[HSE06+D3] BaMgF4 (barium magnesium tetrafluoride) (Cmc2_1, #36): volume = 14 Å³/atom; vs experiment: volume = 14.47 Å³/atom (150 K, diffraction)